Simulation summary

Formula & Space group & Method & Average volume per atom [Å³/atom] & experiment \\
\hline
CrPaOsO₆ (chromium protactinium osmium oxide) & P3̄1c & r2SCAN+U & 11.6 & - \\
Mg2Ni7 & C2/m & DFT-r2SCAN & 12.2 & - \\
PbSnGeCl6 & P42nm & r2SCAN+rVV10 & 29.9 & - \\
Sc₂Au₂Bi intermetallic & P4/mbm & DFT-r2SCAN & 21.4 & - \\
C₁₈H₁₆S₂ & P1̄ & r2SCAN+rVV10 & 9.2 & volume = 9.55 Å³/atom (100 K, diffraction) \\
TlAgTiF₆ (thallium silver titanium fluoride) & P3 & DFT-r2SCAN & 16.2 & - \\
La2NiRhSn4 & Amm2 & DFT-r2SCAN & 24.2 & - \\
Ag4Au5Ga & P-1 & DFT-r2SCAN & 17.2 & - \\
CaMg₂AgAu₄ intermetallic & R3̄m & DFT-r2SCAN & 19.7 & - \\
SrCa3Te4 & Cmmm & r2SCAN+rVV10 & 33.2 & - \\
KPaAs₂ (potassium protactinium arsenide) & R3̄m & r2SCAN+rVV10 & 29.4 & - \\
CsCaYI₆ (cesium calcium yttrium iodide) & P3̄1c & r2SCAN+rVV10 & 49.2 & - \\